AlIn2Sb3 (space group P3m1, no. 156), Pb_Al defect, 1 in 4
functional: LDA
calculated energy separation between the highest filled and lowest empty states: 0.000 eV

In2TeSe (space group Pmn21), sheet, 1 layer
functional: LDA
remark: doubtful: it includes the strain energy of another functional's geometry
formation energy: -0.36 eV atom⁻¹

Hf4S3Se5 (space group Cm), sheet, 1 layer
functional: optB88-vdW
remark: doubtful
E_vac − E_VBM: 5.83 eV

Mo5Nb, (100)-oriented slab, about 8 Å thick ({111} on the underlying cubic axes)
functional: GGA-PBE
work function: 3.95 eV

ordered In0.5Ga0.25Al0.25As (space group Cm, no. 8)
functional: GGA-PBE
remark: doubtful: so small a gap may close between the k-points
calculated energy band gap: 0.10 eV

GeC7 (space group P-43m, no. 215)
functional: SevenNet-0 (machine-learned potential)
bulk modulus: 248 GPa

(001)-oriented ReSTe surface (space group F-43m, no. 216), 10.2 Å film
functional: GGA-PBE
surface energy: 0.50 J/m^2

body-centered cubic Mo
functional: GGA-PBE
atomic volume: 15.8 Å³ per atom
expt.: volume 15.57 Å³/atom (diffraction)

(110)-oriented TlMg2Ba surface (space group Fm-3m, no. 225), 8.1 Å film
functional: PBE+D3(BJ)
remark: doubtful
density of states N(E) averaged over approximately EF ± 0.2 eV: 0.642 states/eV per atom

ZrS3 (space group P21/m)
functional: GFN1-xTB (tight binding)
remark: doubtful: it relaxed to a cell whose proportions differ from the given one's by over 8%
GH: 23.21 GPa
Young's modulus (Voigt–Reuss–Hill average): 60.87 GPa
VRH Poisson's ratio: 0.311

Hg5Se2Te3 (space group C2), (100) surface, 5.1 Å film
functional: revPBE
remark: doubtful: the cells may differ in a second way, such as a distortion that only some of them made, so their differences needn't come from the stated change
E_vac − E_VBM: 5.14 eV

ReMoSe4 (space group Cm, no. 8), freestanding sheet, 1 layer
functional: PBE+D3(BJ)
average nearest-neighbor distance: 2.518 Å
height difference Δz between the highest and lowest atoms: 3.621 Å
a-axis lattice constant: 3.204 Å
unit cell dimension b: 5.714 Å